Calculated properties

Crystal & Space group & System & Method & Remark & Result & experiment \\
\hline
B11 TiCu & - & - & LDA & doubtful: it includes the strain energy of another functional's geometry & energy of formation -0.15 eV per atom & formation enthalpy -22.2 kJ/mol (powder, calorimetry) \\
Ti4CN3 & C2/m & +1.6% uniaxial strain along [100] & PBE & - & density of states within about 0.2 eV of the Fermi level 0.359 states/eV per atom & - \\
ordered Sn0.25Ge0.75 & P-4m2, #115 & - & PBEsol & without LO-TO splitting & top optical phonon 255 cm⁻¹ & - \\
ordered Hf0.5Zr0.5O2 & Pc, #7 & (001) plane strained biaxially by -2.4% & r²SCAN & - & hole mass (harmonic mean over directions) 1.610 m_e; energy relative to the unstrained cell 18.25 meV/atom; mean in-plane stress, positive in tension -10.36 GPa & - \\
L10 CoPt & P4/mmm & - & LDA & - & calculated band gap 0.00 eV & CoPt (phase not stated): band gap 0 eV (metallic, no gap) \\
NaCl-type caesium chloride & - & - & LAK & - & calculated band gap 5.27 eV & CsCl (CsCl type, Pm-3m): band gap 8.3 eV (mostly low-temperature values) \\
ordered Cd0.5Hg0.5Se & P3m1, #156 & under uniaxial strain of +2.4% in the [1-100] direction & Stillinger-Weber (force field) & - & volume 28.2 Å³ per atom & - \\
clinopyroxene magnesium metagermanate & - & external pressure of 4.5 GPa & PBEsol+D3(BJ) & - & hole mass (harmonic mean over directions) 1.880 m_e & - \\